Simulation summary

compound	space group	system	functional	remark	result	experiment
YAg	Pm$\bar{3}$m	-	r2SCAN0	-	a-axis length 3.633 angstrom	a = 3.61 Å (diffraction)
Cu2ZnSnSe4	I-42m	-	r2SCAN, harmonic	without LO-TO splitting	highest-frequency Γ mode without LO–TO splitting 228 cm^-1	Cu2ZnSnSe4 (I-4): highest zone-centre phonon 236 cm⁻¹ (powder, Raman)
AgIO$_3$	Pca2$_1$	-	r2SCAN+rVV10, corrected for spin-orbit coupling	-	formation energy from the elements -0.4 eV/atom	formation enthalpy -42.02 kcal/mol (298 K)
inverse spinel NiFe$_2$O$_4$	Imma	-	r2SCAN+D3	D3 may have made this false	spin moment of nickel 1.55 μ_B; spin moment of iron 3.81 μ_B	NiFe2O4 (Fd-3m): ordered moment 4.73 μB (for Fe, octahedral site, neutron diffraction); NiFe2O4 (inverse spinel, Fd-3m): ordered moment 2.22 μB (for Ni, octahedral B site, neutron diffraction)
delafossite CoPdO$_2$	-	-	rev-vdW-DF2	-	elastic stiffness constant C$_{33}$ 541 GPa; elastic stiffness constant C$_{44}$ 58.4 GPa; elastic stiffness constant C$_{66}$ 97.8 GPa	-
LaPO$_4$	P2$_1$/c	-	PBE	-	formation energy from the elements -3.0 eV/atom	formation enthalpy -1994 kJ/mol (powder, 298 K, oxide melt solution calorimetry)
Re$_3$B	Cmcm	-	PET-OMAD, Reuss's bound at 300 K, on a structure that the potential relaxed and DFT didn't	-	bulk elastic modulus 350 GPa	bulk modulus 409 GPa (high-pressure X-ray diffraction)
NaYTe$_4$O$_{10}$	P4$_2$/nbc	-	MS2	-	formation energy from the elements -1.7 eV/atom	-
orthorhombic Ni$_4$B$_3$	-	-	revPBE+D3	-	formation energy from the elements -0.3 eV/atom	formation enthalpy -179.1 kJ/mol, or -0.2652 eV/atom (orthorhombic, 298 K)
CsCl-type TlBr	Pm-3m	-	r2SCAN+D4	-	NAC-corrected ω$_{max}$ at Γ 109 cm^-1; long-wavelength LO phonon frequency ω$_{LO}$ 109 cm^-1	zone-centre LO phonon 101 cm⁻¹ (infrared reflectivity oscillator fit)
Cs2TlAgBr6 (cesium thallium silver bromide)	Fm-3m, No. 225	-	revPBE	-	mean atomic volume 38 A^3/atom	-
θ-CuAl$_2$	I4/mcm	-	r2SCAN+D3	-	G (polycrystalline average) 46.5 GPa; orientation-averaged Young's modulus 124 GPa; isotropic transverse contraction ratio 0.329; elastic stiffness constant C$_{11}$ 205 GPa; elastic stiffness constant C$_{12}$ 86.4 GPa; elastic stiffness constant C$_{13}$ 70.5 GPa	shear modulus 41.4 GPa (4.2 K, ultrasonic pulse-echo), Young's modulus 109.9 GPa (theta phase, 4.2 K, pulse-echo-overlap ultrasound), Poisson's ratio 0.34 (4.2 K, ultrasonic pulse-echo)
alunite (KAl$_3$(SO$_4$)$_2$(OH)$_6$)	-	-	RPBE	-	elastic stiffness constant C$_{33}$ 30.2 GPa; elastic stiffness constant C$_{44}$ 20.9 GPa; elastic stiffness constant C$_{66}$ 52.3 GPa	-
K$_2$FeGe$_3$Se$_8$	P2$_1$	-	r2SCAN0	-	a-axis length 7.489 angstrom; lattice constant b 12.725 angstrom; cell length c 17.719 angstrom; lattice parameter β 97.79 deg	-
BiTaO$_4$	Pnna	r2SCAN-optimized structure	r2SCAN with its own U and V	-	calculated bandgap 3.6 eV	BiTaO4 (P-1): band gap 3.06 eV (powder, UV-vis diffuse reflectance)
orthorhombic ZnSb	Pbca	-	MS2	-	mean atomic volume 24 A^3/atom	volume 24.41 Å³/atom (diffraction)
Eu3In2P4	Pnnm	-	RPBE	-	formation energy from the elements -0.8 eV/atom	-
3C-SiC	F$\bar{4}$3m	-	optB88-vdW	-	bulk elastic modulus 211 GPa	bulk modulus 225 GPa (zinc blende (3C, beta), quoted earlier experiment)
WOF$_4$	P$\bar{1}$	-	PBE+D3	D3 may have made this false	calculated minimum direct energy gap 4.49 eV	-
calcite CaCO$_3$	R$\bar{3}$c	-	PBE+D3, Reuss's bound, as under hydrostatic pressure	-	bulk elastic modulus 75 GPa	bulk modulus 73.3 GPa (295 K, Voigt-Reuss-Hill average of measured elastic constants)
TlHgCl$_3$	Pnma	-	r2SCAN-L	-	mean atomic volume 29 A^3/atom	-
Ba$_6$Al$_4$(B$_6$O$_{13}$)(B$_6$O$_{14}$)(BO$_3$)$_2$	P$\bar{1}$	-	RPBE	-	mean atomic volume 14 A^3/atom	volume 12.44 Å³/atom (290 K, diffraction)
zircon ErVO$_4$	-	-	PBEsol, at 300 K with vibrations, on the crystal relaxed again in that	-	mean atomic volume 13 A^3/atom	volume 13.17 Å³/atom (diffraction)
Na2IrO3	C2/m	-	B3LYP	-	calculated bandgap 1.3 eV	band gap 0.34 eV (monoclinic layered honeycomb, single crystal, 130 K, angle-integrated photoemission with in-situ potassium deposition)
CaI2	P-3m1	-	HSE06	-	formation energy from the elements -1.8 eV/atom	formation enthalpy -535.9 kJ/mol (298 K)
Li2SiO3	Cmc21	-	MS2	-	a-axis length 9.338 angstrom; lattice constant b 5.356 angstrom; cell length c 4.660 angstrom	a = 9.36, b = 5.395, c = 4.675 Å (diffraction, on the paper's own axes)
sylvanite AgAuTe$_4$	-	-	r2SCANh	-	calculated bandgap 0.2 eV	band gap 0 eV (metallic, no gap)
CsYHgSe3	Cmcm	on the r2SCAN+rVV10 structure	HISS	-	calculated minimum direct energy gap 2.72 eV	band gap 2.54 eV (single crystal, (001) face, single-crystal optical absorption)
KCN	Pmmn	-	revPBE	-	calculated bandgap 5.5 eV	-
CoSb$_2$O$_6$	P4$_2$/mnm	-	HSE06	-	calculated bandgap 2.0 eV	optical gap 1.82 eV (powder, UV-visible spectroscopy)
Ru	-	-	SCAN	-	bulk elastic modulus 356 GPa	bulk modulus 348 GPa (hcp, powder, 300 K, diamond-anvil cell x-ray diffraction)
Cd$_4$As$_2$I$_3$	Pa$\bar{3}$	-	HSEsol	-	mean atomic volume 30 A^3/atom	volume 30.46 Å³/atom (diffraction)